DFT results

Q: What does r2SCAN+rVV10 give for GeSbO3(AsO4) in P-1?
A: The mean atomic volume is 14.1 Å³/atom.

Task: estimate the r²SCAN result for VBO₄ in P2₁/c.
Answer: mean atomic volume 14.5 Å³/atom

Q: What does r²SCAN give for Nb3Ni8Pd in I4/mmm?
A: The mean atomic volume is 12.4 Å³/atom.

Task: estimate the r²SCAN result for Co₂Ga₄O₉ in C2/m.
Answer: mean atomic volume 10.0 Å³/atom

Q: What does r²SCAN give for Ni₅RuAl₃Te in P4/nmm?
A: The mean atomic volume is 14.2 Å³/atom.

Task: estimate the r²SCAN result for Mg₂AlNbO₆ in R3.
Answer: mean atomic volume 10.2 Å³/atom

Task: estimate the optB86b-vdW result for In(HF)(HF₂)F₂ in P-1.
Answer: mean atomic volume 12.4 Å³/atom

Task: estimate the r2SCAN+U+rVV10 result for Ag₂MnTeO₆ in P6₃22.
Answer: mean atomic volume 12.5 Å³/atom

Q: What does r2SCAN+rVV10 give for BaGa₂Se₄ in I422?
A: The mean atomic volume is 28.5 Å³/atom.

Task: estimate the HSE06 result for Si7C5 in Pmc21.
Answer: mean atomic volume 11.5 Å³/atom

Q: What does r²SCAN give for AlB2-type YB2 in P6/mmm?
A: The mean atomic volume is 12.2 Å³/atom.
Measurements on it find a volume of 11.98 Å³/atom (diffraction).

Q: What does r²SCAN give for Pd₃Au₃Zn₂Al₄ in P1?
A: The mean atomic volume is 15.1 Å³/atom.

Task: estimate the r²SCAN result for CaMnPt₆Al₂ in I4/mmm.
Answer: mean atomic volume 16.6 Å³/atom

Task: estimate the B3LYP result for Li₇Ge₂B₃O₁₂ in I-4.
Answer: mean atomic volume 8.8 Å³/atom

Q: What does r²SCAN give for ReIr₂ in Cmcm?
A: The mean atomic volume is 14.2 Å³/atom.

Q: What does r2SCAN+rVV10 give for NaMg2Hf2Zr in P-6m2?
A: The mean atomic volume is 23.7 Å³/atom.

Q: What does r²SCAN give for KScTe2 in R-3m?
A: The mean atomic volume is 32.6 Å³/atom.

Q: What does r²SCAN give for Be₂Ge₂As₃P in C2?
A: The mean atomic volume is 19.2 Å³/atom.

Q: What does r2SCAN+rVV10 give for BiAlS₃ in Cm?
A: The mean atomic volume is 23.9 Å³/atom.

Task: estimate the r2SCAN+rVV10 result for Mg3In2AlP3Se2S in Pmc21.
Answer: mean atomic volume 24.2 Å³/atom

Q: What does r2SCANh give for La2CuRhO6 in P21/c?
A: The mean atomic volume is 12.1 Å³/atom.

Q: What does r²SCAN give for NiPdIn2 in Fm-3m?
A: The mean atomic volume is 16.4 Å³/atom.

Task: estimate the r2SCAN+rVV10 result for KLaTe₂ in R-3m.
Answer: mean atomic volume 38.4 Å³/atom
When it is measured, the volume is 38.36 Å³/atom (diffraction).

Q: What does r²SCAN give for Ni₅Cu₁₀BN in P3m1?
A: The mean atomic volume is 10.6 Å³/atom.

Task: estimate the r²SCAN result for Sr₃GaTe₄ in R-3m.
Answer: mean atomic volume 37.6 Å³/atom

Task: estimate the PBEsol result for Zr₅In₄ in I4/mmm.
Answer: mean atomic volume 21.7 Å³/atom

Task: estimate the r²SCAN result for L21 Fe₂NbAl.
Answer: mean atomic volume 12.7 Å³/atom

Q: What does r2SCAN+rVV10 give for V7Te10 in C2/m?
A: The mean atomic volume is 24.1 Å³/atom.

Q: What does PBEsol give for Y₂BiTaO₇ in C222₁?
A: The mean atomic volume is 13.6 Å³/atom.

Task: estimate the optB86b-vdW result for Ga₂SiO₅ in Pnnm.
Answer: mean atomic volume 11.9 Å³/atom

Q: What does r2SCAN+rVV10 give for Ag₈PbMg₂₅In₆Te₄₀ in P-4?
A: The mean atomic volume is 33.5 Å³/atom.

Task: estimate the r2SCAN+rVV10 result for SnAs₃ in R-3m.
Answer: mean atomic volume 23.8 Å³/atom